Calculated properties

Mn2IrCo [No. 12] (at 7.5 GPa) was studied in DFT (r2SCAN) (remark: not the ground state), where its magnetic moment equals 1.12 μB per atom.
Within DFT (PBE), Zr2Co12P7 [No. 174] is found to have a magnetic moment of 0.25 μB per atom.
Within DFT (PBEsol), NiIr [No. 166] (fixed NiCu cell) is found to have a magnetic moment of 0.00 μB per atom.
Within RPBE, FeCoPdNi [No. 47] (+3.6% [001]/[100] shear strain) is found to have a magnetic moment of 1.39 μB per atom. Experimentally, unstrained FeCoPdNi (alloy, Fm-3m) has a saturation moment per atom of 1.453 μB (50 K, isothermal magnetization).
Within DFT (PBEsol), LiMnSeTe [No. 8] (under uniaxial strain of -3% in the [100] direction) is found to have a magnetic moment of 0.00 μB per atom.
B2 HfCo was studied in SCAN, where its magnetic moment equals 0.51 μB per atom.
Cr3Mn3Ge2 [P-6m2] was studied in DFT (r2SCAN) (remark: doubtful), where its magnetic moment equals 0.53 μB per atom.
Within BLYP, CoFeB [Ima2] is found to have a magnetic moment of 1.09 μB per atom.
Within DFT (PBE), LuNiAu12 [No. 226] is found to have a magnetic moment of 0.00 μB per atom.
Within hybrid DFT (HSE06), VS2 [Pa-3] is found to have a magnetic moment of 1.00 μB per atom.
HfVPtTe6 [P3m1] was studied in DFT-LDA, where its magnetic moment equals 0.16 μB per atom.
La2CoMnO6 (lanthanum cobalt manganite) [No. 225] was studied in AM05, where its magnetic moment equals 0.41 μB per atom. In the lab, La2CoMnO6 (P21/c) shows a saturation moment per atom of 0.568 μB (powder, 5 K, vibrating-sample magnetometry at 5 T).